DFT results

ZrTiSn<sub>2</sub>S<sub>8</sub> (P2/m), +1.6% biaxial (001) strain at constant perpendicular cell length; DFT (LDA); calculated band gap 0.00 eV
Li<sub>4</sub>Na<sub>2</sub>HgPb (P4/mmm), +1.6% biaxial (001) strain at constant perpendicular cell length; DFT-PBEsol; calculated band gap 0.00 eV
zinc-blende SiGe, +2.4% biaxial (110) strain at constant perpendicular cell length; PBE+rVV10L; calculated band gap 0.36 eV; vs measured: Si0.5Ge0.5 (alloy, amorphous): optical gap = 1.45 eV (film, hydrogenated a-Si,Ge:H, about 50 at.% Ge, glow discharge, Tauc plot)
GeSiO<sub>4</sub> (Cmmm); hybrid DFT (HSE06); calculated band gap 5.46 eV
LaAgO<sub>3</sub> (P6<sub>3</sub>cm); r²SCAN+rVV10; calculated band gap 0.00 eV
CaWO<sub>3</sub> (Pm-3m), at 6 gigapascals; DFT (r2SCAN); calculated band gap 0.00 eV
NiAs-type BaO (P6<sub>3</sub>/mmc), (0001) in-plane biaxial strain of -0.5%; PBE0+SOC; calculated band gap 4.53 eV; vs measured: unstrained BaO (rocksalt, Fm-3m): band gap = 4.0 eV
1T-HfSe<sub>2</sub> (P-3m1), at 1 gigapascals; GW (G₀W₀@PBE); calculated band gap 1.05 eV; vs measured: HfSe2 (1T octahedral layered, P-3m1) at ambient pressure: band gap = 1.13 eV
In<sub>3</sub>GaSe<sub>4</sub> (P3m1), (0001) in-plane biaxial strain of -2%; HSE06@PBE; calculated band gap 1.36 eV
Ga<sub>3</sub>AlO<sub>6</sub> (R3), (0001) in-plane biaxial strain of -1%; AM05; calculated band gap 3.17 eV; vs measured: Al0.5Ga1.5O3 (alloy, monoclinic beta, C2/m): band gap = 5.15 eV (film, XPS energy loss onset)
Pb<sub>2</sub>Sn<sub>4</sub>Se<sub>3</sub>Te<sub>3</sub> (P2/m); LAK; calculated band gap 0.44 eV
Cd<sub>4</sub>S<sub>3</sub>Se (P3m1); r²SCANh; calculated band gap 1.70 eV